Computed values

CrSb (Cmcm, no. 63) by DFT (PBE) => net spin moment 1.31 μB per atom
W4SSe7 (P3m1) by PBE+D3(BJ) => formation energy from the elements -0.60 eV/atom
ordered SnS0.25Se0.25Te0.5 (Pm, no. 6) by rVV10 (remark: without LO-TO splitting) => highest phonon wavenumber at q = 0 (without LO–TO splitting) 239 1/cm
Zr2Ni8AgGa (R3m, no. 160), -3% biaxial strain in the (0001) plane by DFT (PBE) => volume per atom 12.8 Å³/atom
ordered BaHf0.5Zr0.5O3 (P4/mmm, no. 123) by HSE06@PBE => calculated band gap E_g 5.10 eV
HfZr2GeSe8 (Pmm2, no. 25) by HSEsol => calculated band gap E_g 0.00 eV
ordered Al0.25In0.5Ga0.25N (Cm, no. 8), +2.25% shear strain between [010] and [100] by DFT (PBE) => ⟨d_NN⟩ 1.991 Å, min. Al–1NN distance 1.887 Å, maximum distance from Al to its first-shell neighbors 1.997 Å
ordered Zn0.5Cd0.5O (P4/mmm, no. 123), +3.6% biaxial strain in the (100) plane by r2SCAN meta-GGA (remark: without LO-TO splitting) => highest phonon wavenumber at q = 0 (without LO–TO splitting) 422 1/cm
CoNi3Ge2Si2 (Pm, no. 6), +0.5% biaxial strain in the (001) plane by AM05 => volume per atom 12.4 Å³/atom
cubic Mg2Sn, at 4 GPa by r2SCAN meta-GGA => temperature of fusion (T_fus) 1031 K; vs expt.: Mg2Sn (cubic, Fm-3m) at ambient pressure: melting point 778 °C, or 1051 K
Ni3Ag3Sn2 (Pmm2, no. 25), +1.6% uniaxial strain along [001], other dimensions held by MACE-MPA-0 (machine-learned potential) => energy difference ΔE with respect to the unstrained lattice 1.179 meV atom⁻¹, applied uniaxial stress (σ > 0 for tension) 1.420 GPa
hexagonal diamond Si (P63/mmc), +1.6% uniaxial strain along [0001] by GFN1-xTB (tight binding) (remark: without LO-TO splitting) => highest phonon wavenumber at q = 0 (without LO–TO splitting) 434 1/cm; vs expt.: unstrained Si (4-layer polytype, P63/mmc): highest zone-centre phonon 516 cm⁻¹ (powder, Raman at room temperature)